Formula	Symmetry	System	Theory	Result	experimental value
YScHf₂O₇	C2	-	DFT (PBEsol)	lattice constant a 6.733 Å; lattice constant b 9.107 Å; lattice constant c 5.461 Å; density 6.053 g/cm³; mean distance to the nearest neighbour 1.995 Å; β of the conventional cell 98.97 °	-
InAl2	I4/mmm	at 4 GPa	DFT (PBEsol)	lattice constant a 3.013 Å; lattice constant c 12.09 Å; density 5.107 g/cm³; mean distance to the nearest neighbour 2.842 Å	-
HfTa₂C₃	C2/m	-	DFT (PBE)	lattice constant a 5.540 Å; lattice constant b 9.599 Å; lattice constant c 5.551 Å; density 13.75 g/cm³; mean distance to the nearest neighbour 2.252 Å; β of the conventional cell 109.4 °	-
Ba₃HfSn₂O₉	P4/mmm	-	DFT (PBEsol)	lattice constant a 4.139 Å; lattice constant c 12.35 Å; density 7.627 g/cm³; mean distance to the nearest neighbour 2.233 Å; shortest distance from O to its first shell of neighbours 2.056 Å; longest distance from O to its first shell of neighbours 2.069 Å	-
O3-LiMoO₂	-	-	DFT (PBEsol)	lattice constant a 2.757 Å; lattice constant c 16.02 Å; density 6.375 g/cm³; mean distance to the nearest neighbour 2.062 Å	a = 2.866, c = 15.474 Å (neutron powder diffraction)
Sn₂Ge₂P₂IBr	-	nanosheet	DFT (PBEsol)	lattice constant a 3.865 Å; lattice constant b 4.490 Å; mean distance to the nearest neighbour 2.599 Å; height between the outermost atoms 9.136 Å	-
HfSnS₂Se₂	P3m1	-1.5% biaxial strain in the (0001) plane	PBE+D3(BJ)	lattice constant a 3.647 Å; lattice constant c 12.09 Å; density 6.192 g/cm³; mean distance to the nearest neighbour 2.594 Å; shortest distance from Se to its first shell of neighbours 2.670 Å; longest distance from Se to its first shell of neighbours 2.674 Å	-
PdAu₂Ag₂Sb	P4̄m2	-	DFT-LDA	lattice constant a 4.117 Å; lattice constant c 7.057 Å; density 11.63 g/cm³; mean distance to the nearest neighbour 2.700 Å; shortest distance from Pd to its first shell of neighbours 2.678 Å; longest distance from Pd to its first shell of neighbours 2.911 Å	-
PbMg₄SeTe₄	R3m	-	r2SCAN meta-GGA	lattice constant a 4.510 Å; lattice constant c 58.48 Å; density 4.321 g/cm³; mean distance to the nearest neighbour 2.760 Å	-
CdZn₅O₆	Cm	-3% biaxial strain in the (010) plane	DFT (PBE)	lattice constant a 11.88 Å; lattice constant b 3.443 Å; lattice constant c 7.684 Å; density 5.845 g/cm³; mean distance to the nearest neighbour 1.997 Å; shortest distance from O to its first shell of neighbours 1.958 Å	-
SrZnOsO₄	I4mm	-	DFT (PBEsol)	lattice constant a 3.779 Å; lattice constant c 12.55 Å; density 7.546 g/cm³; mean distance to the nearest neighbour 1.981 Å	-
Si₂CGe	R3m	-0.8% biaxial strain in the (0001) plane	DFT (PBE)	lattice constant a 3.420 Å; lattice constant c 18.02 Å; density 3.841 g/cm³; mean distance to the nearest neighbour 2.041 Å; shortest distance from Si to its first shell of neighbours 1.913 Å; longest distance from Si to its first shell of neighbours 2.046 Å	-